## K4Na2PBi [P-6m2]
WC results
volume: 34 Å³ per atom

## ordered Cd0.4Hg0.6Te [I-4m2, tetragonal]
optB88-vdW results
remark: doubtful: it includes the strain energy of another functional's geometry
formation energy: -0.2 eV per atom

## Pb4HgSeTe4 [I4mm]
r²SCAN+rVV10 results
formation energy: -0.4 eV per atom

## ScCu2GeP [I4mm]
PBEsol+U+SOC results
density of states within about 0.2 eV of the Fermi level: 0.470 states/eV per atom

## InSe, sheet, uniaxial Δa/a0 = +0.8%, with a the shortest lattice vector
vdW-DF-C09 results
ionization energy: 5.9 eV

## Ag8CuSn3 [P3m1, trigonal]
HISS results
remark: doubtful
density of states within about 0.4 eV of the Fermi level: 0.234 states/eV per atom

## CO2 [P42/mnm, tetragonal], external pressure of 2 GPa
G0W0+BSE results
binding energy of the lowest direct exciton: 4.594 eV
refractive index at 589 nm with excitons: 1.493
experiment: CO2 (cubic) at ambient pressure: refractive index 1.4 (at 589 nm, solid CO2)

## Hf3Sn [P63/mmc, hexagonal]
MACE-MPA-0 (machine-learned potential) results
volume: 22 Å³ per atom

## WInCl6 [F-43m, cubic]
PET-MAD-S 1.6 (machine-learned potential) results
volume: 29 Å³ per atom

## AgBC4PN3 [R3m], -1.2% uniaxial strain along [11-20]
HSE results
calculated band gap: 5.1 eV

## ordered Cd0.5Zn0.5Se0.25Te0.75 [Pmm2, orthorhombic]
GGA-PBEsol results
electron effective mass: 0.07 electron masses

## V6Cr2Mo3In [Immm, orthorhombic], external pressure of 3 GPa
r²SCAN results
density of states within about 0.4 eV of the Fermi level: 0.763 states/eV per atom

## BaFeCoO6 [P312, trigonal], external pressure of 1.5 GPa
vdW-DF-cx results
largest spin moment on one atom: 2.023 μB

## Mn5FeC2 [Pmn21, orthorhombic]
GGA-PBEsol results
density of states within about 0.4 eV of the Fermi level: 1.148 states/eV per atom

## WTa6 [I4/mmm, tetragonal], fixed WMo6 cell
TM results
remark: doubtful
density of states within about 0.2 eV of the Fermi level: 1.015 states/eV per atom

## Ti2PtNiSi2 [R3m]
HSE results
calculated band gap: 1.3 eV

## Ba2WO5 [Pnma, orthorhombic], (001) plane strained biaxially by +1.5%
GGA-PBEsol results
energy relative to the unstrained cell: 2.768 meV/atom
mean in-plane stress, positive in tension: 2.099 GPa

## PuRh3 [Pm-3m], +2.4% biaxial strain in the (111) plane
PET-OMat-S (machine-learned potential) results
volume: 17 Å³ per atom
experiment: unstrained PuRh3 (Pm-3m): volume 16.51 Å³/atom (diffraction)

## FePbTeO6 [P-31m, trigonal]
GGA-PBEsol results
density of states within about 0.4 eV of the Fermi level: 0.328 states/eV per atom
spin polarisation near the Fermi level: -67.93 %
largest spin moment on one atom: 1.814 μB
energy relative to the P312 order: 125.8 meV/atom

## ZrHf3Si3Ge [Pm]
HSEsol results
calculated band gap: 0.0 eV

## trigonal BaSi2 [P-3m1]
HSE results
calculated band gap: 0.0 eV
experiment: BaSi2 (orthorhombic BaSi2 type, Pnma): band gap 1.3 eV (300 K, indirect)

## Co5Ga3 [Cmmm, orthorhombic]
MS0 results
density of states within about 0.2 eV of the Fermi level: 0.411 states/eV per atom
spin polarisation near the Fermi level: -6.43 %
largest spin moment on one atom: 2.060 μB

## WC-type TaC
r²SCAN results
density: 13.93 g/cm³
mean distance to the nearest neighbour: 2.267 Å
lattice constant a: 3.046 Å
lattice constant c: 2.861 Å
mean distance from the Ta site to its 6 nearest neighbours: 2.267 Å
experiment: TaC (fcc, Fm-3m): density 14.5 g/cm³

## RhPtNiGa [F-43m, cubic]
GGA-PBEsol results
lowest optical phonon at the zone centre (negative if imaginary): 134.5 cm⁻¹